1. zircon (ZrSiO4): QSGW with the vertex band gap by QSGW with the vertex 8.11 eV, least direct gap by QSGW with the vertex 8.42 eV [lab value: band gap 7.1 eV (estimate from synchrotron-excited luminescence spectra)]
2. GaSe (P2_1/c, No. 14): QSGW with the vertex band gap by QSGW with the vertex 2.37 eV, least direct gap by QSGW with the vertex 2.49 eV [lab value: GaSe (2H epsilon layered hexagonal, P-6m2): smallest direct gap 2.02 eV (300 K, optical absorption); GaSe (hexagonal): band gap 2.03 eV (298 K)]
3. CsAu (Fm-3m, No. 225): QSGW with the vertex band gap by QSGW with the vertex 4.38 eV, least direct gap by QSGW with the vertex 4.38 eV [lab value: CsAu (Pm-3m): band gap 2.5 eV]
4. β-Bi2O3: QSGW with the vertex band gap by QSGW with the vertex 3.55 eV, least direct gap by QSGW with the vertex 3.55 eV [lab value: band gap 2.58 eV (β, indirect), band gap 2.58 eV (β, tetragonal)]
5. calcite-type AlBO3 (R-3c, No. 167): QSGW with the vertex band gap by QSGW with the vertex 10.26 eV, least direct gap by QSGW with the vertex 10.37 eV
6. Mg3SbAs (P3m1, No. 156): QSGW with the vertex band gap by QSGW with the vertex 1.44 eV, least direct gap by QSGW with the vertex 1.62 eV
7. Zr3NS4O17F5 (P1, No. 1): QSGW with the vertex band gap by QSGW with the vertex 6.69 eV, least direct gap by QSGW with the vertex 6.73 eV
8. LiF: QSGW with the vertex band gap by QSGW with the vertex 15.91 eV, least direct gap by QSGW with the vertex 15.91 eV [lab value: band gap 14.2 eV]